{"formula": "Zn2CdMgS4", "sg": "I-42m", "xc": "PBEsol", "atomic volume [Å^3/atom]": 21.3}
{"formula": "HfZrSnO6", "sg": "P3m1", "xc": "MACE-MPA-0 (machine-learned potential)", "atomic volume [Å^3/atom]": 11.2}
{"formula": "triclinic strontium magnesium molybdate", "xc": "PBEsol", "atomic volume [Å^3/atom]": 12.2, "observed": "volume = 12.29 Å³/atom (diffraction)"}
{"formula": "Ni2PtCoSi4", "sg": "Pm", "case": "uniaxial [100] strain of -2%", "xc": "PET-OMat-S (machine-learned potential)", "atomic volume [Å^3/atom]": 12.8}
{"formula": "SnTiSr3O7", "sg": "I4mm", "xc": "HSE06", "atomic volume [Å^3/atom]": 13.5}
{"formula": "Bi2FeSr3O9", "sg": "P-3m1", "xc": "SevenNet-0 (machine-learned potential)", "atomic volume [Å^3/atom]": 14.8}
{"formula": "K2SCl4I2", "sg": "I4/mmm", "xc": "vdW-DF3-opt2", "atomic volume [Å^3/atom]": 29.4}
{"formula": "CaSrTeO5", "sg": "Cm", "xc": "SevenNet-l3i5 (machine-learned potential)", "atomic volume [Å^3/atom]": 16.3}
{"formula": "Tl2TaTi3C2", "sg": "P3m1", "case": "at 3 GPa", "xc": "PBEsol", "atomic volume [Å^3/atom]": 14.7}
{"formula": "Pt2Co4TaTi", "sg": "Pmm2", "xc": "EAM (force field)", "atomic volume [Å^3/atom]": 13.5}
{"formula": "MoK2F6", "sg": "P-3m1", "xc": "r2SCAN", "atomic volume [Å^3/atom]": 14.9}
{"formula": "CdCaOS", "sg": "P63mc", "case": "uniaxial [0001] strain of +0.5%", "xc": "PBEsol", "atomic volume [Å^3/atom]": 19.2}
{"formula": "AtIBr2", "sg": "Cmc21", "case": "at 4 GPa", "xc": "PET-MAD-S 1.6+D3(BJ) (machine-learned potential)", "atomic volume [Å^3/atom]": 32.0}
{"formula": "VP2S6", "sg": "R3", "xc": "rev-vdW-DF2", "atomic volume [Å^3/atom]": 20.7}
{"formula": "Sc3S2", "sg": "R-3m", "case": "biaxial ε∥ = -3%, (10-10) plane", "xc": "r2SCAN", "atomic volume [Å^3/atom]": 18.9}
{"formula": "CoAu6Al", "sg": "P4/mmm", "xc": "EAM (force field)", "remark": "not the ground state", "atomic volume [Å^3/atom]": 16.2}
{"formula": "NiY5Se4", "sg": "I4/m", "xc": "MACE-MPA-0 (machine-learned potential)", "atomic volume [Å^3/atom]": 24.2}
{"formula": "HgSn5Se6", "sg": "C2/m", "xc": "MACE-MPA-0 (machine-learned potential)", "atomic volume [Å^3/atom]": 27.0}
{"formula": "YLaNa2Se4", "sg": "P2/m", "xc": "SevenNet-0 (machine-learned potential)", "atomic volume [Å^3/atom]": 27.6}
{"formula": "CuInTe2 (copper indium telluride)", "sg": "Pmn21", "case": "biaxial ε∥ = +1.5%, (001) plane", "xc": "HISS", "atomic volume [Å^3/atom]": 30.7, "observed": "unstrained CuInTe2 (I-42d): volume = 29.33 Å³/atom (diffraction)"}
{"formula": "Bi2CaGeO6", "sg": "R3", "xc": "PBEsol", "atomic volume [Å^3/atom]": 13.4}
{"formula": "CoNi5Ir", "sg": "I4mm", "xc": "r2SCAN", "atomic volume [Å^3/atom]": 11.3}
{"formula": "NbC", "sg": "P-6m2", "case": "-0.8% uniaxial strain along [0001]", "xc": "BEEF-vdW", "atomic volume [Å^3/atom]": 11.6, "observed": "unstrained NbC (Fm-3m): volume = 11.16 Å³/atom (diffraction)"}
{"formula": "WRhCoCu", "sg": "F-43m", "xc": "MACE-MPA-0 (machine-learned potential)", "atomic volume [Å^3/atom]": 13.3}